PBEsol run on NaHHfF6 in P1 (remark: doubtful) finished: a-axis lattice constant = 4.942 Å
r²SCAN run on Ga2S2Te in Cc finished: a-axis lattice constant = 11.59 Å, b lattice parameter = 7.042 Å, unit-cell edge length c = 7.482 Å, mass density = 4.217 g/cm³, nearest-neighbor distance averaged over all atoms = 2.318 Å, β angle of the conventional unit cell = 121.3 degrees
r²SCAN run on zinc-blende AlP finished: a-axis lattice constant = 5.472 Å, mass density = 2.349 g/cm³, nearest-neighbor distance averaged over all atoms = 2.370 Å, shortest bond length from Al to its first coordination sphere = 2.370 Å, longest Al–X distance (X = first-shell neighbor) = 2.370 Å; vs measured: a = 5.463 Å (synthesised from stoichiometric elements, X-ray diffraction), density = 2.38 g/cm³ (298 K)
HSE06 run on Rb2MnI4 in I4/mmm, -0.75% biaxial strain in the (001) plane finished: a-axis lattice constant = 5.796 Å, unit-cell edge length c = 18.28 Å, mass density = 3.967 g/cm³, nearest-neighbor distance averaged over all atoms = 3.127 Å, shortest bond length from Rb to its first coordination sphere = 3.696 Å, longest Rb–X distance (X = first-shell neighbor) = 4.114 Å
r²SCAN+D3(BJ) run on ZnN6 in P2_1/c, uniaxial strain ∥ [010]: +0.75% finished: a-axis lattice constant = 3.439 Å, b lattice parameter = 16.22 Å, unit-cell edge length c = 7.287 Å, mass density = 2.625 g/cm³, nearest-neighbor distance averaged over all atoms = 1.278 Å, shortest bond length from Zn to its first coordination sphere = 1.975 Å; vs measured: ZnN6 (P21/c): a = 3.459, b = 16.261 Å (experimental cell quoted from ICSD 430428, on the paper's own axes)
r²SCAN run on Mg2Cd4S3Se3 in P3m1, -1% equibiaxial strain in (0001) finished: a-axis lattice constant = 4.166 Å, unit-cell edge length c = 20.70 Å, mass density = 4.439 g/cm³, nearest-neighbor distance averaged over all atoms = 2.537 Å, shortest bond length from S to its first coordination sphere = 2.450 Å, longest S–X distance (X = first-shell neighbor) = 2.549 Å
r²SCAN run on AlNbO4 in P2/c, -2% equibiaxial strain in (100) finished: a-axis lattice constant = 4.626 Å, b lattice parameter = 5.341 Å, unit-cell edge length c = 4.769 Å, mass density = 5.189 g/cm³, nearest-neighbor distance averaged over all atoms = 1.878 Å, shortest bond length from O to its first coordination sphere = 1.865 Å
r²SCAN run on HfZrN in P3m1 finished: a-axis lattice constant = 3.258 Å, unit-cell edge length c = 5.212 Å, mass density = 9.836 g/cm³, nearest-neighbor distance averaged over all atoms = 2.262 Å
r²SCAN run on CrB-type YSi, uniaxial strain ∥ [100]: +0.8% finished: a-axis lattice constant = 4.321 Å, b lattice parameter = 10.55 Å, unit-cell edge length c = 3.829 Å, mass density = 4.452 g/cm³, nearest-neighbor distance averaged over all atoms = 2.730 Å, shortest bond length from Si to its first coordination sphere = 2.494 Å; vs measured: YSi (Cmcm): a = 4.25, c = 3.83 Å (on the paper's own axes); unstrained YSi (Cmcm): density = 4.515 g/cm³ (X-ray)
HSE06 run on In4Ga2P3As3 in P3m1, under 3 GPa finished: a-axis lattice constant = 4.085 Å, unit-cell edge length c = 20.12 Å, mass density = 5.234 g/cm³, nearest-neighbor distance averaged over all atoms = 2.459 Å, shortest bond length from In to its first coordination sphere = 2.510 Å, longest In–X distance (X = first-shell neighbor) = 2.602 Å
rev-vdW-DF2 run on BiTeCl in P6_3mc finished: a-axis lattice constant = 4.266 Å, unit-cell edge length c = 12.56 Å, mass density = 6.239 g/cm³, nearest-neighbor distance averaged over all atoms = 3.004 Å; vs measured: a = 4.245, c = 12.399 Å (hexagonal layered low-pressure phase, single crystal, single-crystal XRD)
r²SCAN run on A15 Nb3Pt in Pm-3n finished: a-axis lattice constant = 5.169 Å, mass density = 11.40 g/cm³, nearest-neighbor distance averaged over all atoms = 2.661 Å; vs measured: a = 5.155 Å (A15), density = 11.5 g/cm³
r²SCAN run on Zn2STe in P-4m2, uniaxial strain ∥ [001]: -0.8% finished: a-axis lattice constant = 4.091 Å, unit-cell edge length c = 5.680 Å, mass density = 5.074 g/cm³, nearest-neighbor distance averaged over all atoms = 2.443 Å, shortest bond length from S to its first coordination sphere = 2.393 Å, longest S–X distance (X = first-shell neighbor) = 2.393 Å
r²SCAN run on CuNbO3 in C2/m, +2.4% equibiaxial strain in (001) finished: a-axis lattice constant = 9.772 Å, b lattice parameter = 8.754 Å, unit-cell edge length c = 6.697 Å, mass density = 4.740 g/cm³, nearest-neighbor distance averaged over all atoms = 1.839 Å, shortest bond length from O to its first coordination sphere = 1.780 Å; vs measured: CuNbO3 (C2/m): a = 9.499, b = 8.439, c = 6.768 Å (powder X-ray diffraction, on the paper's own axes)
r²SCAN run on In4N2PAs in Pmm2 finished: a-axis lattice constant = 3.887 Å, b lattice parameter = 7.794 Å, unit-cell edge length c = 5.482 Å, mass density = 5.931 g/cm³, nearest-neighbor distance averaged over all atoms = 2.316 Å, mean In–neighbor distance (2 nearest neighbors) = 2.244 Å
r²SCAN run on YSbS3 in P2_1/m finished: a-axis lattice constant = 7.553 Å, b lattice parameter = 4.012 Å, unit-cell edge length c = 7.726 Å, mass density = 4.366 g/cm³, nearest-neighbor distance averaged over all atoms = 2.607 Å, β angle of the conventional unit cell = 94.39 degrees
HSE06+D3 run on OF2 in I4_1/amd, under 0.5 GPa finished: a-axis lattice constant = 7.124 Å, unit-cell edge length c = 7.571 Å, mass density = 1.867 g/cm³, nearest-neighbor distance averaged over all atoms = 1.392 Å, shortest bond length from F to its first coordination sphere = 1.392 Å, longest F–X distance (X = first-shell neighbor) = 1.392 Å
r²SCAN run on Ca2Ge in Fm-3m finished: a-axis lattice constant = 7.172 Å, mass density = 2.751 g/cm³, nearest-neighbor distance averaged over all atoms = 3.106 Å
r²SCAN run on Ta5Au in Cmmm finished: a-axis lattice constant = 4.631 Å, b lattice parameter = 13.48 Å, unit-cell edge length c = 3.407 Å, mass density = 17.20 g/cm³, nearest-neighbor distance averaged over all atoms = 2.808 Å
r²SCAN run on Nb2GeC MAX phase in P63/mmc finished: a-axis lattice constant = 3.262 Å, unit-cell edge length c = 12.47 Å, mass density = 7.816 g/cm³, nearest-neighbor distance averaged over all atoms = 2.338 Å; vs measured: a = 3.232, c = 12.591 Å (293 K, powder XRD), density = 7.7 g/cm³ (theoretical density from lattice parameters)
r²SCAN run on ZnTe in F-43m, +1.5% biaxial strain in the (111) plane finished: a-axis lattice constant = 6.157 Å, mass density = 5.493 g/cm³, nearest-neighbor distance averaged over all atoms = 2.649 Å, shortest bond length from Te to its first coordination sphere = 2.649 Å, longest Te–X distance (X = first-shell neighbor) = 2.672 Å, ε_⊥ (normal to the (111) plane) = -0.814 %; vs measured: unstrained ZnTe (F-43m): a = 6.089 Å; unstrained ZnTe (zincblende, F-43m): density = 5.636 g/cm³
HSE06 run on Zr2N2Se in P6_3/mmc, +0.5% equibiaxial strain in (0001) finished: a-axis lattice constant = 3.656 Å, unit-cell edge length c = 13.16 Å, mass density = 6.312 g/cm³, nearest-neighbor distance averaged over all atoms = 2.303 Å, shortest bond length from Zr to its first coordination sphere = 2.152 Å, longest Zr–X distance (X = first-shell neighbor) = 2.153 Å; vs measured: unstrained Zr2N2Se (P63/mmc): a = 3.64, c = 13.164 Å
r²SCAN run on TeO3 in R-3c, +1.2% biaxial strain in the (0001) plane finished: a-axis lattice constant = 4.995 Å, unit-cell edge length c = 12.96 Å, mass density = 6.245 g/cm³, nearest-neighbor distance averaged over all atoms = 1.916 Å, shortest bond length from Te to its first coordination sphere = 1.916 Å, longest Te–X distance (X = first-shell neighbor) = 1.916 Å; vs measured: unstrained TeO3 (R-3c): a = 4.896, c = 13.022 Å (diffraction), density = 5.08 g/cm³ (288 to 298 K)
r²SCAN run on MgZr2Rh in P4mm finished: a-axis lattice constant = 3.252 Å, unit-cell edge length c = 7.439 Å, mass density = 6.535 g/cm³, nearest-neighbor distance averaged over all atoms = 2.851 Å, shortest bond length from Rh to its first coordination sphere = 2.748 Å, longest Rh–X distance (X = first-shell neighbor) = 2.789 Å